Simulation summary

| formula | space group | case | method | remark | result | experiment |
|---|---|---|---|---|---|---|
| Sr6SnGeNF | F-43m | - | r2SCAN | without LO-TO splitting | highest-frequency Γ mode without LO–TO splitting 396 cm-1 | - |
| mercury cadmium selenide (HgCdSe2) | R3m | - | HSE06 | - | computed energy gap 0.4 eV | - |
| intermetallic Ba2Y2LiAg3 | I4mm | - | HSE06 | - | longitudinal sound velocity v_l (polycrystalline) 3.043 km s⁻¹; polycrystalline transverse sound velocity 1.670 km s⁻¹; Debye temperature from elastic wave velocities 179.1 K | - |
| elemental nitrogen (N) | P6_3/mmc | +3% axial strain in the [11-20] direction | LDA | without LO-TO splitting | highest-frequency Γ mode without LO–TO splitting 2289 cm-1 | unstrained N2 (Pa-3): highest zone-centre phonon = 2328 cm⁻¹ (Raman) |
| Cu2SnGeTe4 | I-42m | - | MACE-MPA-0 (machine-learned potential) | - | volume 32 Å³ per atom | - |
| Mo3Se4Te2 | P-3m1 | - | r2SCAN+rVV10 | - | density 7.123 g/cc; average distance from each atom to its closest neighbor 2.585 Å; cell parameter a 3.368 Å; length of lattice vector c 20.38 Å; mean distance between the molybdenum site and the 6 closest atoms 2.610 Å | - |
| indium aluminum nitride (In2AlN3) | P-3m1 | -0.8% equibiaxial strain in (0001) | HSE06 | - | computed energy gap 2.3 eV | - |
| indium aluminum nitride (InAl3N4) | P3m1 | +1% axial strain in the [0001] direction | PET-MAD-S 1.6 (machine-learned potential) | - | strain energy 1.156 meV per atom; uniaxial stress σ (positive in tension) 3.177 GPa | - |
| rutile vanadium(IV) oxide | - | +0.75% equibiaxial strain in (110) | HSE06 | doubtful: the result may have an error that comes from the set-up or the analysis | lowest optical phonon frequency at Γ (imaginary shown as negative) -217.9 cm-1 | - |
| TaNb3N4 | Cmm2 | - | HSE06 | - | density of states within about 0.2 eV of the Fermi energy 0.025 states/eV per atom | - |
| intermetallic MnRhPtAl | F-43m | - | MS0 | - | volume 14 Å³ per atom | - |
| TiCu2Zn | Fm-3m | on the lattice of ZrCu2Zn | PBEsol | - | C44 72.29 GPa; ν_H 0.299 | - |